| Compound | Space group | System | Method | Remark | Result | experiment |
|---|---|---|---|---|---|---|
| Zn2MgCaO4 | Cmmm | - | r²SCAN | - | average volume per atom 11 Å³/atom | - |
| PtPdAg2S4 | C2/m | - | HSE06 | - | net magnetic moment μ 0.0 μB per atom | - |
| PbGeTe2 | R3m | - | r2SCAN+rVV10 | - | computed bandgap energy 0.9 eV | - |
| SnS | P41212 | (001) surface | r2SCAN+rVV10 | - | ionisation energy 4.7 eV | SnS (Pnma): ionisation energy 4.71 eV (single crystal, 300 K, XPS) |
| YAsSe | Pnma | - | r²SCAN | - | net magnetic moment μ 0.0 μB per atom | - |
| KMo2O4 | P-1 | - | HSE06 | - | computed smallest direct gap 1.45 eV; ρ_calc 5.06 g/cm^3; E_compound − E_competing phases 23 meV atom⁻¹ | - |
| Zr2Sc3N4(10-14) | R-3m | - | r²SCAN | - | workfunction 2.6 eV | - |
| NbLiO2 | R3m | wavelength: 1550 | crystal optics for second-harmonic generation (r2SCAN+rVV10's bands, shifted to HSE06's gap) | - | SHG walk-off angle (best PM direction, 1550 nm fundamental) 21.5 degrees; optical anisotropy Δn (1550 nm) 1.216; shortest phase-matching SHG output wavelength 526 nm | - |
| Nb3SrO8 | Amm2 | - | r²SCAN | - | formation energy per atom -3.0 eV/atom | - |
| ZrNbWO10As | P42 | start: r²SCAN, carriers: holes | G0W0 from r2SCAN | - | minimum directional hole effective mass (G₀W₀) 0.22 m_e; assured DOS mass md* for holes from G₀W₀ 3.76 m_e; G0W0 Fermi surface complexity factor for holes 26.8; assured G₀W₀ valence-band complexity factor 14.7 | - |
| Mg3CdZn4Si6As12S2 | R3 | - | r2SCANh | - | computed smallest direct gap 2.21 eV; ρ_calc 4.20 g/cm^3 | - |
| Ga2Zn3CuNb2 | Fmmm | - | r²SCAN | - | G 87 GPa; Young's modulus 217 GPa | - |
| MoMgO4 | P-1 | - | HSE06 | - | average volume per atom 11 Å³/atom | MoMgO4 (C2/m): volume 13.23 Å³/atom (293 K, diffraction) |
| Mg2CoH6 | P42/mnm | - | r²SCAN | - | average volume per atom 8 Å³/atom | - |
| GeOF2 | Pna21 | - | HSE06+D3 | relaxed again to a b axis 7% shorter than its try's | HSE06 maximum zone-center phonon frequency without the non-analytical term correction 991 cm⁻¹; fraction of the total IR intensity in the strongest line (HSE06) 34 %; maximum IR mode intensity calculated with HSE06 404 km/mol per formula unit; total IR intensity per unit volume (HSE06) 19.39 km/mol per Å³; wavenumber of the most intense infrared band calculated with HSE06 918 cm⁻¹ | - |
| BiTi | P4/nmm | - | r2SCAN+D4 | - | average volume per atom 25 Å³/atom | - |